r2SCAN run on monticellite (CaMgSiO4) finished: optical dielectric constant calculated with r2SCAN = 2.75
r2SCAN run on rhombohedral Lu3ScO6 (R-3) finished: optical dielectric constant calculated with r2SCAN = 3.94
r2SCAN run on trigonal Ba3Sc2WO9 (P-3m1) finished: optical dielectric constant calculated with r2SCAN = 4.56
r2SCAN run on tetragonal Y2Hf2O5Se2 (I4/mmm) finished: optical dielectric constant calculated with r2SCAN = 5.24
r2SCAN run on rhombohedral Sr6CdHf(BO3)6 (R-3) finished: optical dielectric constant calculated with r2SCAN = 3.12
r2SCAN run on cubic BiIrSe (P213) finished: optical dielectric constant calculated with r2SCAN = 20.92
r2SCAN run on trigonal ordered MoTe0.5Se1.5 (P3m1) finished: optical dielectric constant calculated with r2SCAN = 14.20
r2SCAN run on monoclinic Zn3Mo2O9 (P21/m) finished: optical dielectric constant calculated with r2SCAN = 3.49
r2SCAN run on NaNdMo2O8 (I-4) finished: optical dielectric constant calculated with r2SCAN = 3.83
r2SCAN run on orthorhombic Sr2Si5N8 (Pmn21) finished: optical dielectric constant calculated with r2SCAN = 4.27
r2SCAN run on Cs2Pd3S4 (Fmmm) finished: optical dielectric constant calculated with r2SCAN = 6.04
r2SCAN run on alpha-Al4SiC4 finished: optical dielectric constant calculated with r2SCAN = 7.12
r2SCAN run on monoclinic Zn2(BO3)(OH) (P21) finished: optical dielectric constant calculated with r2SCAN = 2.72
r2SCAN run on tetragonal Ga2GeSe (I-42d) finished: optical dielectric constant calculated with r2SCAN = 12.14
r2SCAN run on YAP (YAlO3) finished: optical dielectric constant calculated with r2SCAN = 3.84; vs measured: electronic permittivity 3.7 (orthorhombic distorted perovskite (Pbnm), single crystal, along c, 300 K, spectroscopic ellipsometry)
r2SCAN run on Cd4Te3S (P3m1) finished: optical dielectric constant calculated with r2SCAN = 7.03
r2SCAN run on rhombohedral La6MoO12 (R-3) finished: optical dielectric constant calculated with r2SCAN = 4.60
r2SCAN run on 3R-CuInO2 finished: optical dielectric constant calculated with r2SCAN = 4.99
r2SCAN run on tetragonal ordered Mg0.25Cd0.25Zn0.5S (I-42m) finished: optical dielectric constant calculated with r2SCAN = 4.97
r2SCAN run on cubic K3AlF6 (Fm-3m) finished: optical dielectric constant calculated with r2SCAN = 1.92
r2SCAN run on AgHg2AlS4 (I-42m) finished: optical dielectric constant calculated with r2SCAN = 6.94
r2SCAN run on orthorhombic Sr2OI2 (Ibam) finished: optical dielectric constant calculated with r2SCAN = 3.71
r2SCAN run on monoclinic ordered ZnSnSb1.5P0.5 (C2) finished: optical dielectric constant calculated with r2SCAN = 16.33
r2SCAN run on ZnAlAsS (R3m) finished: optical dielectric constant calculated with r2SCAN = 6.75